Computed values

In experiments on Cr5Ge3 (I4/mcm), a = 9.41, c = 4.783 Å (D8_m (W5Si3 type)).
Q: What does HSE06 give for Cr5Ge3 (I4/mcm, tetragonal)?
A: The lattice parameter a is 10.042 Å and the lattice parameter c is 5.007 Å.

When AsNaSe2 (Pbca) is measured, a = 5.83, b = 24.27, c = 11.82 Å (diffraction, on the paper's own axes).
Q: What does optB88-vdW give for delta-AsNaSe2?
A: The lattice parameter a is 5.860 Å, the b-axis lattice constant is 24.225 Å and the lattice parameter c is 11.870 Å.

In the lab, Bi2Se3 (R-3m) shows a = 4.14, c = 28.6 Å (Sb2Te3 type).
Task: estimate the r²SCAN result for rhombohedral Bi2Se3.
Answer: lattice parameter a 4.164 Å and lattice parameter c 30.283 Å

Measurements on CrF3 (R-3c) find a = 4.98, c = 13.22 Å (trigonal).
Task: estimate the vdW-DF2 result for CrF3 (R-3c, rhombohedral).
Answer: lattice parameter a 5.055 Å and lattice parameter c 13.522 Å

As measured, Cs2HgSe2 (Pbam) has a = 8.185, b = 10.33, c = 4.711 Å (single crystal, 100 K, single-crystal X-ray diffraction, on the paper's own axes).
Task: estimate the LDA result for Cs2HgSe2 (Pbam, orthorhombic).
Answer: lattice parameter a 8.031 Å, b-axis lattice constant 9.979 Å and lattice parameter c 4.628 Å

When AgK2S4V (Fddd) is measured, a = 5.807, b = 12.939, c = 22.296 Å (diffraction, on the paper's own axes).
Q: What does HSE06+D3 give for AgK2S4V (Fddd, orthorhombic)?
A: The lattice parameter a is 5.735 Å, the b-axis lattice constant is 12.566 Å and the lattice parameter c is 21.410 Å.

In experiments on BeSiN2 (Pna21), a = 4.977, b = 5.747, c = 4.674 Å (diffraction, on the paper's own axes).
Q: What does RPBE give for orthorhombic BeSiN2 (Pna21)?
A: The lattice parameter a is 5.030 Å, the b-axis lattice constant is 5.812 Å and the lattice parameter c is 4.729 Å.

Experimentally, NdTe2 (P4/nmm) has a = 4.377, c = 9.06 Å (Cu2Sb type).
Task: estimate the r2SCAN0 result for NdTe2 (P4/nmm).
Answer: lattice parameter a 4.492 Å and lattice parameter c 9.139 Å